β-ZrI2: theory against experiment

Volume
- calculated, r2SCAN+D3: 32.21 Å³/atom
- calculated, DFT-r2SCAN: 34.04 Å³/atom
- calculated, vdW-DF3-opt2: 31.45 Å³/atom
- calculated, r2SCAN+rVV10: 32.17 Å³/atom
- calculated, rev-vdW-DF2: 31.76 Å³/atom
- experiment: 31.73 Å³/atom (diffraction)

Band gap
- calculated, vdW-DF3-opt2: 0.19 eV
- calculated, r2SCAN+D3: 0.30 eV
- calculated, DFT-HSE06: 0.67 eV
- calculated, DFT (LDA): 0.19 eV
- calculated, GLLB-SC: 0.49 eV
- calculated, r2SCAN+rVV10: 0.30 eV
- calculated, rev-vdW-DF2: 0.20 eV
- calculated, HSE06@PBE: 0.65 eV
- calculated, DFT-r2SCAN: 0.34 eV
- experiment: 0.1 eV (β (WTe2 type), approximate, electrical)